First-principles data

We ran HSEsol on SrCuSn2 (space group No. 63) and found that its computed energy band gap is 0.00 eV.

When a MnFe4(010) slab (space group No. 69) (5.9 Å thick film) is calculated with AM05 (remark: doubtful: it includes the strain energy of another functional's geometry), the surface energy per unit area is 3.30 J/m².

When Pb substituting for Bi in Ba5Bi2P (space group P-1) (1 in 8) is calculated with hybrid DFT (HSE06), the density of states N(E) averaged over approximately EF ± 0.4 eV is 0.444 states/eV per atom.

When a MoRu2Al(110) slab (space group No. 123) (6.3 Å thick film) is calculated with vdW-DF3-opt1, the workfunction is 4.96 eV.

When neutral Ru(Mo) (next to 8 Mo) in Mo8Ru (space group No. 139) (cell size N_atoms = 27) is calculated with DFT (r2SCAN), the density of states N(E) averaged over approximately EF ± 0.4 eV is 0.862 states/eV per atom.

We ran hybrid DFT (HSE06) on Zn substituting for Pt in Pt2Si (space group I4/mmm) (1 in 16) and found that its density of states N(E) averaged over approximately EF ± 0.4 eV is 0.239 states/eV per atom.

When Mg2AgGa8 (space group No. 123) is calculated with DFT (r2SCAN), the density of states N(E) averaged over approximately EF ± 0.4 eV is 0.338 states/eV per atom.

We ran DFT (r2SCAN) on Cs2OsCl5Br (space group No. 107) (remark: doubtful: the cell's symmetry or starting geometry may have kept it from a lower structure) and found that its computed energy band gap is 0.00 eV.

We ran PET-OMat-S (machine-learned potential) on neutral He(i) in K2AgCuF6 (space group No. 139) (30-atom simulation cell, with respect to the elemental phases) and found that its E_f is 0.76 eV.

When a nanosheet of SnCl2 (space group No. 12) (1L nanosheet) is calculated with rVV10 (remark: doubtful: the cells may differ in a second way, such as a distortion that only some of them made, so their differences needn't come from the stated change), the valence band maximum below the vacuum level is 6.82 eV. In experiments on SnCl2 (Pnma), the ionisation energy is 6.6 eV (film, UPS).

When a NaLiBe2P2(11-20) slab (space group No. 164) (5.5 Å thick film) is calculated with DFT (r2SCAN), the valence band maximum below the vacuum level is 4.81 eV.

We ran DFT (r2SCAN) on a Sc4ZrRh(110) slab (space group No. 12) (9.4 Å thick film) and found that its workfunction is 3.02 eV.

We ran DFT (PBEsol) on a (10-10) film of GdPdSb (about 8 Å thick, with Pt for the outermost Pd) and found that its mean nearest-neighbor separation is 2.716 Å, its thickness between the outermost atoms is 9.235 Å and its nearest-neighbour separation between a substitutional atom and the host film is 2.597 Å.

We ran DFT (PBEsol) on a Ni7Cu3(110) slab (space group No. 12) (10.1 Å thick film) and found that its net spin moment is 0.36 μ_B/atom.

When the (101) surface of CaY2Zn2 (space group P4/mbm) (11.8 Å film) is calculated with hybrid DFT (HSE06), the computed energy band gap is 0.00 eV.

When GaAlSe3 (space group No. 9) is calculated with hybrid DFT (HSE06), the ΔEf is -0.85 eV atom⁻¹.